crystal, symmetry, case, method, remark, result, measured
InPbSe, R-3m, -, rev-vdW-DF2, -, density 6.638 g/cm³; mean distance to the nearest neighbour 2.808 Å; lattice constant a 4.250 Å; lattice constant c 38.47 Å; mean distance from the Se site to its 3 nearest neighbours 2.721 Å, -
barium calcium tungsten oxide (Ba2CaWO6), No. 87, "(110) in-plane biaxial strain of -4.5%, no out-of-plane cell relaxation", vdW-DF, doubtful, hole mass (harmonic mean over directions) 2.086 m_e, -
ordered WS0.25Se1.75, No. 6, under biaxial strain of +0.5% in the (001) plane, PET-OMAD-S+D3(BJ) (machine-learned potential), -, volume 19 Å³ per atom, -
silicon dioxide (SiO2), No. 180, -1.5% [1-100] uniaxial strain, PBEsol, -, "energy relative to the unstrained cell 1.283 meV/atom; uniaxial stress, positive in tension -1.795 GPa", -
SnSi6Ge7, R3, "+1.6% biaxial strain in the (0001) plane, other dimensions held", PBE0@PBE, -, theoretical band gap 1.5 eV, -
GaPO4, C2221, "+1.6% uniaxial strain along [010], other dimensions held", LDA, -, hole mass (harmonic mean over directions) 3.357 m_e, -
vacancy-ordered double perovskite rubidium hexaiodoplatinate(IV), -, -, PBEsol, -, volume 38 Å³ per atom, volume = 39.20 Å³/atom (diffraction)
ordered PtGe0.5Si0.5, No. 99, -, PBE, -, density of states within about 0.2 eV of the Fermi level 0.159 states/eV per atom; mean Fermi velocity 7.844 10⁵ m/s, -
ReNbS2Te2, -, "sheet, under an in-plane biaxial strain of +2.4%", PBE, -, "energy relative to the unstrained cell 13.93 meV/atom; mean in-plane stress, positive in tension 2.670 N/m", -
Rb2LiFe3F12, C2/m, -, PBE+U, -, "theoretical gap between filled and empty bands at the mesh's k-points, which can be wider than the band gap (0 if under 0.1 eV) 3.23 eV", -
Pb2AlTaO6, No. 123, sheared by +4.5% between the [001] and [110] axes, PBEsol, -, energy relative to the unstrained cell 8.374 meV/atom; shear stress 4.894 GPa, -
rhombohedral molybdenum(IV) sulfide, -, +2.4% [11-20] uniaxial strain, PBE, -, theoretical smallest direct gap 1.663 eV, -
Sr2TiSnO6, No. 87, under biaxial strain of -4.5% in the (100) plane, GLLB-SC, doubtful, hole mass (harmonic mean over directions) 1.389 m_e, -
ZrTiN2O, No. 8, under 10 GPa pressure, CHGNet 0.3.0 (machine-learned potential), -, volume 11 Å³ per atom, -
GeTiO4, No. 31, -, PBEsol, -, volume 10 Å³ per atom, -
ordered AlAs0.875Sb0.125, No. 6, "uniaxially strained by +2.4% along [010], zero transverse strain", TPSS, -, electron effective mass 0.29 electron masses, -
BiSbI6, -, sheet, PBE, -, lattice constant a 7.746 Å; mean distance to the nearest neighbour 3.068 Å; height between the outermost atoms 3.611 Å; shortest distance from I to its first shell of neighbours 3.061 Å; longest distance from I to its first shell of neighbours 3.118 Å, -
Al2NP, No. 156, -, AM05, -, formation energy -0.7 eV per atom, -
Y2AgGa, No. 123, -, WC, -, density of states within about 0.2 eV of the Fermi level 0.657 states/eV per atom; mean Fermi velocity 3.479 10⁵ m/s, -
HfSnSi2O8, No. 71, -, PBE, -, volume 10 Å³ per atom, -
calcium acetylide (CaC2), No. 2, starting from P-1 structure 2, PBEsol, -, static dielectric constant 9, -
ordered HgS0.5Se0.5, No. 156, +2% [0001] uniaxial strain, vdW-DF, -, volume 31 Å³ per atom, -
Cs2Co2Ga2O7, No. 12, -, PBE+U, -, formation energy -1.7 eV per atom, -
A-type lutetium(III) oxide, -, under biaxial strain of -1.5% in the (0001) plane, PBE+D3, without LO-TO splitting, highest zone-center phonon 547 cm⁻¹, unstrained Lu2O3 (Ia-3): highest zone-centre phonon = 612 cm⁻¹ (Raman)
ordered Ge1.5Si1.5N4, No. 44, under biaxial strain of +2% in the (001) plane, PBE, -, theoretical band gap 2.0 eV, -
ottemannite ditin trisulfide, -, under biaxial strain of +2% in the (010) plane, rVV10, -, longest distance from Sn to its first shell of neighbours 3.468 Å; strain normal to the (010) plane -0.966 %, -
monoclinic MnSb2S4, -, under biaxial strain of -0.75% in the (001) plane, r²SCAN, -, largest spin moment on one atom 4.385 μB, -
LaSc, P4/mmm, +2% biaxial strain in the (001) plane, PET-OMat-S (machine-learned potential), -, volume 31 Å³ per atom, -
Sr2TiVO6, P4/mmm, -, PBEsol+U, -, magnetic moment 0.1 μB per atom, -
ZrSi3, No. 139, fixed ZrGa3 cell, PET-MAD-S 1.6 (machine-learned potential), -, lowest optical phonon at the zone centre (negative if imaginary) -63.45 cm⁻¹, -
SrZn2Sb2, No. 164, -, PBEsol, -, volume 26 Å³ per atom, volume = 27.06 Å³/atom (diffraction)
TaSi4C5, No. 160, -, PET-OMat-S (machine-learned potential), -, bulk modulus 201 GPa, -